According to r2SCAN-L, K3BiO4 (P-1, triclinic) has a calculated E_g of 1.50 eV.

At the DFT-PBEsol level, LaPd2Au (Pmma, orthorhombic) shows a calculated E_g of 0.00 eV.

At the HSEsol level, a LaYAgZn(110) slab (F-43m, cubic) (film 15.5 angstroms in thickness) shows a calculated E_g of 0.00 eV.

At the HSEsol level, an ordered CaCuAs0.5Sb0.5(11-20) slab (P-6m2, hexagonal) (film 4.3 angstroms in thickness) shows a calculated E_g of 1.54 eV.

At the TASK level, Ba2SnTiO6 (Fm-3m, cubic) shows a calculated E_g of 3.88 eV.

At the HSE12 level, Mg5CdS6 (C2/m) shows a calculated E_g of 3.42 eV.

At the HSE06+D3(BJ) level, Ni2SnTe2 (P63/mmc) shows a calculated E_g of 0.00 eV.

According to SG4, a Hf5Fe4Cu(101) slab (P4/mmm, tetragonal) (film 9.1 angstroms in thickness) has a calculated E_g of 0.00 eV.

According to hybrid DFT (HSE06), Pt5B2 (C2/c, monoclinic) has a calculated E_g of 0.00 eV.

According to hybrid DFT (HSE06), LaCN2Cl (P21/m, monoclinic) has a calculated E_g of 4.66 eV.

According to r2SCAN+rVV10+SOC, a BaAg3Sn(100) slab (I4mm, tetragonal) (film 7.4 angstroms in thickness) has a calculated E_g of 0.00 eV.

At the HSE06+D3 level, a sheet of Pt2S3Se (P21/m) (2 layers) shows a calculated E_g of 1.48 eV.

At the hybrid DFT (HSE06) level, a Bi2Sb2Te3(11-20) slab (R-3m, rhombohedral) (film 8.7 angstroms in thickness) shows a calculated E_g of 0.39 eV.

At the hybrid DFT (HSE06) level, the (010) surface of Zr3C2O (C2/m) (14.7 Å film) shows a calculated E_g of 0.00 eV.

According to DFT-PBEsol, PrTlTe2 (R-3m, rhombohedral) has a calculated E_g of 0.00 eV.

According to hybrid DFT (HSE06), a V8Au(110) slab (I4/mmm, tetragonal) (film 18.8 angstroms in thickness) has a calculated E_g of 0.00 eV.

At the HSE06+D3(BJ) level, a freestanding sheet of KOsOBr4 (C2/m, monoclinic) (1 ML) shows a calculated E_g of 0.00 eV.

At the DFT-PBEsol level, the (010) surface of CdHgZn2Te4 (Cm) (8.8 Å film) shows a calculated E_g of 1.48 eV.

When bulk In2S3 (I41/amd) is measured, the band gap is 2.12 eV (powder, optical characterisation). At the HSE06+D3 level, a sheet of In2S3 (Cmc21) (2 layers) shows a calculated E_g of 2.64 eV.

According to HSE12s, a RbHS(010) slab (P21/m, monoclinic) (film 15.1 angstroms in thickness) has a calculated E_g of 3.94 eV.

According to WC+SOC, InGaTe (P3m1, trigonal) has a calculated E_g of 0.00 eV.

According to HSEsol, a MgZrPd2(110) slab (P4/mmm, tetragonal) (film 4.5 angstroms in thickness) has a calculated E_g of 0.00 eV.

At the hybrid DFT (HSE06) level, MoPbO4 (I41md) shows a calculated E_g of 2.03 eV.

According to hybrid DFT (HSE06), the (110) surface of CsTiSeS2 (P-1) (3.4 Å film) (remark: doubtful: the k-mesh, or the interpolation on it, may be too coarse) has a calculated E_g of 0.50 eV.

At the hybrid DFT (HSE06) level, a slab model of the (100) surface of PdAu (thickness ≈ 9 Å, indexed as {0001} in the underlying hexagonal cell, Hg substituted for the outermost Au) shows a calculated E_g of 0.00 eV.

According to hybrid DFT (HSE06), a Fe3Si4(010) slab (C2/m, monoclinic) (film 3.6 angstroms in thickness) has a calculated E_g of 0.00 eV.

Experimentally, bulk CaTl3 (Pm-3m) has a band gap of 0 eV (a metal, no gap). At the hybrid DFT (HSE06) level, a CaTl3(111) slab (Pm-3m, cubic) (film 16.5 angstroms in thickness) shows a calculated E_g of 0.00 eV.

At the SG4 level, a Ti2In2N(11-20) slab (R-3m, rhombohedral) (film 10.9 angstroms in thickness) shows a calculated E_g of 0.00 eV.

At the vdW-DF-cx level, ordered La2YSb1.5P0.5 (Amm2, orthorhombic) shows a calculated E_g of 0.00 eV.

At the HSEsol level, the (010) surface of Y2CrMnO6 (P21/c) (5.6 Å film) (remark: not the ground state) shows a calculated E_g of 2.72 eV.

At the hybrid DFT (HSE06) level, TiNi3Zn2 (P-3m1, trigonal) shows a calculated E_g of 0.00 eV.

According to PBEsol+DMFT, HfNi5 (F-43m, cubic) has a calculated E_g of 0.00 eV.